DFT results

With r2SCAN meta-GGA, we obtain for AlNbO4 (I4_1md) a m_e* of 2.01 m_0.

With r²SCAN+D3(BJ), we obtain for In3P2Sb (I-4m2) a harmonic mean of the directional hole effective masses of 0.077 m_0.

Calculations on HfPd (P4/nmm) with PET-OMat-S (machine-learned potential) yield a lowest optical phonon frequency at Γ (imaginary shown as negative) of 98.40 cm-1.

Calculations on Cs3Rb3Cl2Br4 (C2) with DFT (PBEsol) (remark: doubtful) yield a harmonic mean of the directional hole effective masses of 1.720 m_0.

Calculations on Ir2MnAl (P4/mmm) with BLYP yield a magnetic moment of 1.06 Bohr magnetons per atom.

Calculations on PdNiGe (P4/nmm) (-1.5% biaxial strain in the (110) plane) with DFT (PBEsol) yield a lowest optical phonon frequency at Γ (imaginary shown as negative) of 97.35 cm-1.

With r2SCAN meta-GGA, we obtain for TaMoPtNi (Pmmm) an electrical resistivity at 300 K of 15.1 micro-ohm cm.

Calculations on beta-NiAl (under +4.5% shear between [001] and [110]) with optB88-vdW (remark: without LO-TO splitting) yield a top zone-centre optical mode of 313 cm-1.

With DFT (PBEsol), we obtain for K3Na3Sb2AsH3 (R3) a formation energy per atom of -0.29 eV/atom.

Calculations on Pd2AuZn3 (P4/mmm) (under an applied pressure of 10 GPa) with PET-MAD-S 1.6 (machine-learned potential) yield a volume per atom of 13.6 Å3/atom.

Calculations on CaTi2Pt2 (I4/mmm) with DFT (PBEsol) yield a lowest optical phonon frequency at Γ (imaginary shown as negative) of 109.0 cm-1.

With r2SCAN meta-GGA, we obtain for NbW2B6 (R-3m) a formation energy per atom of -0.31 eV/atom.

With DFT (PBEsol), we obtain for LuMgTi4Co6 (I4/mmm) a C13 of 120.5 GPa, a C33 of 211.6 GPa, a C44 of 60.43 GPa, a largest atomic spin magnetic moment of 0.111 μB, a Poisson's ratio (Voigt–Reuss–Hill average) of 0.336 and a polycrystalline longitudinal sound velocity of 5.397 km/s.

With r2SCAN meta-GGA, we obtain for Ba2SeH2 (Fmmm) an average high-frequency dielectric constant of 4.706 and a n_∞ (orientational average) of 2.169.

With GFN1-xTB (tight binding), we obtain for Ga2Al2As3Sb (C2) a volume per atom of 23.9 Å3/atom.

With HSE06 hybrid DFT, we obtain for Ti3RuCN3 (Pmm2) a calculated electronic band gap of 0.00 eV.

With DFT (PBEsol), we obtain for BeZn4S5 (I-4m2) (+2.4% biaxial strain in the (001) plane) a lowest optical phonon frequency at Γ (imaginary shown as negative) of 72.69 cm-1, an average high-frequency dielectric constant of 5.959, a n_∞ (orientational average) of 2.441 and a birefringence n_∥ − n_⊥ relative to the optic axis of -0.031.

With LC-ωPBE, we obtain for Ba2ZrTiO6 (Fm-3m) a calculated electronic band gap of 9.21 eV. Measurements on Ba2ZrTiO6 (alloy, Pm-3m) find a band gap of 3.3 eV (diffuse reflectance).

With DFT (PBEsol), we obtain for CaDyIr2Al (C2) a density of states within about 0.4 eV of the Fermi energy of 1.361 states/eV per atom, a spin polarisation near the Fermi level of -64.46 % and a largest atomic spin magnetic moment of 4.749 μB.

Calculations on BaBi2S4 (R-3m) with r²SCAN+rVV10+SOC yield a harmonic mean of the directional hole effective masses of 0.561 m_0.

Calculations on Cs2TlInI4 (P2/m) with r2SCAN meta-GGA yield a formation energy per atom of -1.31 eV/atom.

Calculations on Ti6CSb (R-3) with DFT (PBEsol) yield a lowest optical phonon frequency at Γ (imaginary shown as negative) of 88.26 cm-1.

With r2SCAN meta-GGA, we obtain for PbN3Cl (P2_1/m) a formation energy per atom of -0.14 eV/atom.

With r²SCAN+rVV10, we obtain for BaPdBiO6 (P312) a formation energy per atom of -1.23 eV/atom.